compound  space group  system  expt.  functional  remark  result
Rb3YCl6  R-3  on the lattice of Rb3LaCl6  -  r2SCAN+D3(BJ)-ATM  -  theoretical Eg^dir 5.889 eV
GaAlS₂Se  Cm, no. 8  +1% biaxial strain in the (100) plane  -  GW (G₀W₀@HSE06)  -  theoretical Eg^dir 3.767 eV
YAlN2  P3m1  +1.5% uniaxial strain along [1-100]  -  GW (G₀W₀@r2SCAN)  -  theoretical Eg^dir 3.454 eV
orthorhombic barium indate  -  +2.4% uniaxial strain along [100], other dimensions held  Ba2In2O5 (Ima2): optical gap 2.94 eV (at an unstated temperature, by diffuse reflectance spectroscopy, on a polycrystal)  vdW-DF3-opt2  -  theoretical Eg^dir 0.759 eV
Ca₂Y₄SO₇  R3m, no. 160  on the lattice of Ca2In4SO7  -  DFT-PBEsol  -  theoretical Eg^dir 3.244 eV
Si₂ZrTiO₈  Imm2, no. 44  -  -  DFT-r2SCAN  -  theoretical Eg^dir 2.315 eV
SrAgP  P6₃/mmc, no. 194  on the lattice of BaAgP  -  PBE0  -  theoretical Eg^dir 1.012 eV
Mg₂Hg₂Se₃Te  R3m, no. 160  +2% biaxial strain in the (11-20) plane, other dimensions held  -  r2SCANh  -  theoretical Eg^dir 0.758 eV; strain energy per atom 7.559 meV atom⁻¹; average of the two in-plane principal stresses (tension taken as positive) 1.984 GPa
BaMgC₂O₆  R3̄, no. 148  on the lattice of SrMgC2O6  -  DFT-HSE06  -  theoretical Eg^dir 6.397 eV
BaCu₂TiS₃Se  P1, no. 1  -  -  M08-HX  -  theoretical Eg^dir 4.685 eV
CdHg₂Zn₂Se₅  R3m, no. 160  -  -  HISS+SOC  -  theoretical Eg^dir 0.962 eV
Au3NbTe4  P-43m  -3% biaxial strain in the (110) plane  -  TM  -  theoretical Eg^dir 1.178 eV
MoZrSnSe6  R3  -  -  DFT-HSE06  -  theoretical Eg^dir 0.334 eV
Cs₂CaCd₂Se₄  C2/m, no. 12  -  -  GLLB-SC  -  theoretical Eg^dir 3.227 eV
KB₃S₅  P1, no. 1  +1.2% uniaxial strain along [010]  -  DFT-HSE06  -  theoretical Eg^dir 3.635 eV; strain energy per atom 1.226 meV atom⁻¹; applied uniaxial stress (σ > 0 for tension) 1.505 GPa
MgHgZn₂Se₄  P4̄m2, no. 115  -  -  DFT-HSE06  -  theoretical Eg^dir 1.657 eV
Ga₃PAs₂  P3m1, no. 156  +0.5% uniaxial strain along [0001]  -  DFT-PBEsol  -  theoretical Eg^dir 0.723 eV
BiSbSe₃  R3m, no. 160  at 3 GPa  -  r2SCAN+D3(BJ)  doubtful: the gap is so narrow that the bands may be crossed or inverted  theoretical Eg^dir 0.123 eV
Ga₂SeS  R3m, no. 160  +2% biaxial strain in the (0001) plane  -  HSE06+D3(BJ)  -  theoretical Eg^dir 1.753 eV
CsNO3  Pmmn  +2% biaxial strain in the (100) plane, other dimensions held  -  DFT-HSE06  -  theoretical Eg^dir 5.218 eV
Ba₂CdH₆  Fm3̄m, no. 225  -  -  evGW0@r2SCAN  -  theoretical Eg^dir 3.292 eV
Sn₃Mg₃Se₅Te  P3m1, no. 156  -  -  DFT-r2SCAN  -  theoretical Eg^dir 1.295 eV
RbK₂TlBr₄  P2/m, no. 10  -  -  RS-DDH+SOC  -  theoretical Eg^dir 5.766 eV
Na₂TlInCl₄  P2/m, no. 10  on the lattice of Na2TlInBr4  -  r2SCAN+rVV10  -  theoretical Eg^dir 3.525 eV